- 3C-SiC: PW91 calculated lowest direct band-gap energy E_dir 4.577 eV; vs observed: smallest direct gap 6.0 eV (cubic, 300 K)
- Ca4Cr6CoO16 (I-4m2): r²SCAN magnetic moment per atom 0.18 μB per atom
- TiW3 (C2/m), +2% [010] uniaxial strain: EAM (force field) average volume per atom 16.4 Å3/atom
- NaCl-type GdN, -0.5% (110) biaxial strain: PET-OMat-S (machine-learned potential) strain energy 0.782 meV atom⁻¹, mean in-plane normal stress in the tension-positive convention -1.602 GPa
- TiTaAl2 (P3m1), -1.2% (0001) biaxial strain: GGA-PBE strain perpendicular to the (0001) plane 0.679 %
- CdIn2O4 (Fd-3m), in the unit cell of CdGa2O4: GGA-PBE (remark: doubtful) hole eff. mass (directional harmonic avg.) 1.497 m_e
- HfMo2N3 (P63/mmc), +3% biaxial strain in the (11-20) plane, other dimensions held: r2SCAN+rVV10 average DOS within approximately ±0.4 eV of the Fermi level 0.357 states/eV per atom
- GeSiCSn (P3m1): GGA-PBEsol formation energy 0.50 eV/atom
- Sn7Ge3Si2 (P3m1): PBE+SOC (remark: doubtful: it includes the strain energy of another functional's geometry) formation energy 0.10 eV/atom
- ordered In0.75Al0.25N (Pm), -2.25% uniaxial deformation along [010], cell otherwise fixed: GGA-PBEsol calculated lowest direct band-gap energy E_dir 0.326 eV
- Ba2Fe4P3Br3 (Amm2): GGA-PBE average DOS within approximately ±0.4 eV of the Fermi level 0.617 states/eV per atom, spin polarisation of the electronic states near the Fermi level -27.59 %, highest spin moment of any atom 2.389 Bohr magnetons
- columbite TiO2, -1% (100) biaxial strain: PET-MAD-S 1.6 (machine-learned potential) average volume per atom 10.1 Å3/atom; vs observed: unstrained TiO2 (P42/mnm): volume 10.38 Å³/atom (diffraction)